Computed values

compound; symmetry; case; functional; remark; result; measured
Pt₇Au; Fm-3m; -; PET-OMat-S (machine-learned potential); -; energy of formation 0.02 eV per atom; -
MgZnGeSiP₄; I-4; -; r²SCAN; -; volume 20.4 Å³ per atom; -
dimagnesium silicate; P-3m1; -; r2SCAN+D3(BJ); -; static permittivity 7.2; Mg2SiO4 (forsterite, orthorhombic, Pnma): static permittivity 6.2
Be₅Se₂Te₃; I-4m2; -; GGA-PBEsol; -; bulk modulus 67 GPa; -
NbMo₃Ru₄; P-6m2; -; HSE; -; energy of formation 0.09 eV per atom; -
PtCu₂Al; P4/mmm; -; vdW-DF3-opt1; -; volume 12.9 Å³ per atom; -
InAl₂P₂N; I-4m2; -; GGA-PBEsol; -; "lowest optical phonon at the zone centre (negative if imaginary) 79.65 cm⁻¹; mean lattice thermal conductivity at 300 K 13.92 W/(m K); lattice thermal conductivity across the c axis at 300 K 17.49 W/(m K); mean lattice thermal conductivity at 300 K with a single isotope of each element 13.94 W/(m K)"; -
Rb3AuBr2; I4/mmm; -; r²SCAN; without LO-TO splitting; top optical phonon 89 cm⁻¹; -
InGa₄As₅; Imm2; -; r2SCAN+rVV10; doubtful: it includes the strain energy of another functional's geometry; energy of formation -0.41 eV per atom; -
TiNbMoGa; P4mm; -; r²SCAN; -; resistivity at 300 K 33.2 μΩ cm; -
RbCdClBr2; P21/m; +0.75% biaxial strain in the (001) plane; r²SCAN; -; "energy relative to the unstrained cell 0.252 meV/atom; mean in-plane stress, positive in tension 0.162 GPa"; -
MgZnCd₂Te₄; Cm; +1.5% (010) biaxial strain; PBEsol+D3(BJ); -; computed band gap 0.83 eV; -
Sc2RuNi; Fm-3m; -; WC; -; "density of states within about 0.2 eV of the Fermi level 0.436 states/eV per atom; mean Fermi velocity 4.330 10⁵ m/s; shear modulus (Hill average) 59.35 GPa; Young's modulus (Hill average) 155.9 GPa; elastic constant C11 215.1 GPa; elastic constant C12 101.8 GPa"; -
cubic CaFeO3; Pm-3m; on the lattice of SrFeO3; HSE; -; "density of states within about 0.2 eV of the Fermi level 0.077 states/eV per atom; spin polarisation near the Fermi level 100 %; largest spin moment on one atom 3.652 μB"; CaFeO3 (Pnma): ordered moment 3.5 μB (for Fe, the larger of two Fe moments, in a spiral model, at 15 K, by neutron diffraction, on a powder)
MoCu2; C2/c; -; MACE-MPA-0 (machine-learned potential); -; volume 13.3 Å³ per atom; -
Ba2ZnSeO6; Fm-3m; -1.2% biaxial strain in the (001) plane; PET-MAD-S 1.6+D3(BJ) (machine-learned potential); -; volume 12.4 Å³ per atom; -